Calculated properties

PBE+D3(BJ) predicts that In₂Ga₂SSe₃ (No. 156) has an enthalpy of formation of -0.52 eV per atom.
DFT (PBE) gives Ti₂GeO₆ (No. 21) (remark: doubtful) an average nearest-neighbor distance around Ge (CN = 4) of 1.757 Å.
rev-vdW-DF2 gives Pb₂ZrTiO₄S₂ (No. 107) a computed largest eigenvalue gap in the neighborhood of the Fermi level of 1.264 eV and a computed occupied-unoccupied gap of 1.264 eV.
DFT (PBEsol) predicts that Ag replacing Ni in NiTi₂ intermetallic (No. 225) (1 in 8) has a density of states N(E) averaged over approximately E_F ± 0.4 eV of 1.620 states/eV per atom, a spin polarisation in the vicinity of the Fermi level of 1.34 % and a highest spin magnetic moment among all atomic sites of 0.076 Bohr magnetons.
DFT (PBEsol) predicts that a (112̄0) slab of CdHgS₂ (cadmium mercury sulfide) (No. 156) (8.3 Å film) has an ionisation energy of 5.92 eV.
SevenNet-0+D3(BJ) (machine-learned potential) predicts that baddeleyite-type NbNO(010) (No. 14) (7.5 Å film) has a surface formation energy of 2.55 J/m2.
DFT-LDA gives In₂GaP₂As(010) (No. 44) (18.3 Å film) an average distance from each atom to its closest neighbor of 2.417 Å, a geometric slab thickness excluding atomic radii of 16.50 Å and a shortest interatomic contact of 2.336 Å.
DFT (PBE) gives tantalum monocarbide (No. 186) a density of states N(E) averaged over approximately E_F ± 0.4 eV of 0.367 states/eV per atom.
WC predicts that Mg replacing Sc in ScGa₂AlO₆ (scandium gallium aluminum oxide) (No. 146) (1 in 4) has a total spin moment m_s of the cell of 0.952 Bohr magnetons and a highest spin magnetic moment among all atomic sites of 0.059 Bohr magnetons.
r2SCAN+D3(BJ) predicts that Ge₅SiAsP₅ (No. 8) has a cell volume per atom of 21.4 Å3/atom.
MS2 gives Nb4CN (P21/m) (remark: doubtful: it includes the strain energy of another functional's geometry) an enthalpy of formation of -0.71 eV per atom.
r2SCAN meta-GGA predicts that GaAlNAs(112̄0) (No. 160) (7.1 Å film) has an ionisation energy of 5.22 eV.
DFT (PBEsol) gives barium orthoplumbate (No. 55) a computed electronic band gap of 1.08 eV. Experiment gives Ba2PbO4 (tetragonal, I4/mmm) a band gap of 1.7 eV (powder).
TPSS gives lanthanum lutetium oxide(100) (No. 11) (11.9 Å film) (remark: doubtful: it includes the strain energy of another functional's geometry) a surface formation energy of 0.68 J/m2.
PBE+D3(BJ) predicts that a two-dimensional crystal of Bi₄SeS₅ (No. 6) (1 layer) has a cleavage energy E_cl of 0.36 J/m2.
DFT (PBE) predicts that Ga₂AlSbAs₂(010) (No. 44) (12.5 Å film) has an average distance from each atom to its closest neighbor of 2.520 Å, a geometric slab thickness excluding atomic radii of 10.93 Å and a shortest interatomic contact of 2.491 Å.